- CoRu8 (#139): PBEsol net magnetization 0.32 μB/atom
- Li3Ge (#225): PBEsol heat of formation -0.34 eV/atom
- Cd3Hg5O8 (P1), at 8 GPa: r2SCAN+D3(BJ) atomic volume 13.6 Å^3/atom
- Pd5Pt (P-62m): HSE12s D(E) averaged from about 0.2 eV below to about 0.2 eV above EF 1.406 states/eV per atom
- C6H12N2O8 (P-1), at 4 GPa: HISS (remark: doubtful) mh* (harmonic average over directions) 3.042 m0
- FeBaSeO6 (#5), AFM ↑↑↓↓: LDA+U (remark: doubtful) total energy with respect to the ferromagnetically initialised state 49.16 meV per Fe atom
- La4SbP2Te (#10): PET-OMAD-S (machine-learned potential) heat of formation -1.39 eV/atom
- Ga4SnO7 (#7): MACE-MPA-0+D3(BJ) (machine-learned potential) GH 26.83 GPa, VRH-averaged elastic modulus E 67.49 GPa, ν (Hill average) 0.258, longitudinal sound velocity vl (polycrystalline) 4.085 km s⁻¹, polycrystalline shear wave velocity 2.334 km s⁻¹, Debye temperature from elastic constants 318.0 K
- SnAlV6 (#200): MS-PBEl atomic volume 14.5 Å^3/atom
- SbAsTe3 (#12): B3PW91 calculated bandgap 0.62 eV
- CmPt2 (Fd-3m), -1% uniaxial strain along [111]: PBEsol atomic volume 18.4 Å^3/atom
- Pt3Ta2 (#156), 12 GPa: r²SCAN unit-cell edge length a 2.811 Å, unit cell dimension c 22.85 Å, D_calc 20.12 g cm⁻³, mean nearest-neighbour distance 2.734 Å, average Ta-site bond length (12 nearest neighbors) 2.811 Å
- YGe2 (#12): PET-OMAD-S (machine-learned potential) relative energy E_rel vs. the AlB2-type polymorph -28.09 meV/atom
- In2GaSbAs4 (I-42m): r2SCAN+SOC calculated bandgap 0.00 eV
- CsHTe (P21/m), at 1 GPa: HSE06 atomic volume 33.7 Å^3/atom
- Bi2Mg4O (#139): SevenNet-0 (machine-learned potential) lowest zone-center optical phonon frequency (negative if imaginary) -119.3 cm-1
- Cu3Ag5 (#10), (001) biaxial strain, ε = +1.6%: PET-OMAD-S (machine-learned potential) atomic volume 14.8 Å^3/atom
- MnAl6Ga2 (P-62m): PBEsol D(E) averaged from about 0.2 eV below to about 0.2 eV above EF 0.350 states/eV per atom
- PtIrSr2O6 (#164): MACE-MPA-0 (machine-learned potential) lowest zone-center optical phonon frequency (negative if imaginary) -81.26 cm-1
- gamma''-Ni3Nb: PBEsol D(E) averaged from about 0.2 eV below to about 0.2 eV above EF 0.415 states/eV per atom, average vF 4.047 10⁵ m/s
- Ni2In-type NiMnSi: HISS net magnetization 1.32 μB/atom [experimental value: NiMnSi (Pnma): saturation moment per atom 0.773 μB (300 K, at 20 kOe)]
- C5H5NTe3 (P-1): HSE06+D3(BJ) calculated bandgap 0.86 eV
- Sc4C3 (I-43d), -1.6% biaxial strain in the (110) plane: HSE06 atomic volume 13.1 Å^3/atom
- AuPd2Te6 (#162): LDA (VWN) calculated bandgap 0.00 eV
- Ag2InSb (#123): AM05 D(E) averaged from about 0.2 eV below to about 0.2 eV above EF 0.460 states/eV per atom, average vF 8.775 10⁵ m/s
- Cd2Na2RbCsO4 (#5), (001) biaxial strain, ε = -1.2%: HSE06 calculated direct band gap 2.674 eV
- Fe4PbAs10O22 (#2): LDA (remark: not the ground state) largest local spin magnetic moment μ_spin 3.659 μ_B
- Ir4AgPt2Ru (#166): r²SCAN calculated bandgap 0.00 eV
- InFe7N2 (#225): MS-PBEl calculated bandgap 0.00 eV
- HfNbGaC (Pm): PBEsol+DMFT calculated bandgap 0.00 eV
- AlFeCuTi (#216): HSE06 D(E) averaged from about 0.2 eV below to about 0.2 eV above EF 0.571 states/eV per atom, average vF 4.267 10⁵ m/s, GH 65.85 GPa, VRH-averaged elastic modulus E 174.9 GPa, elastic tensor component C11 202.7 GPa, elastic tensor component C12 153.1 GPa
- beta-zirconium monosilicide (#63), -3% [001] uniaxial strain: HISS atomic volume 17.1 Å^3/atom [experimental value: unstrained ZrSi (Cmcm): volume 17.49 Å³/atom (diffraction)]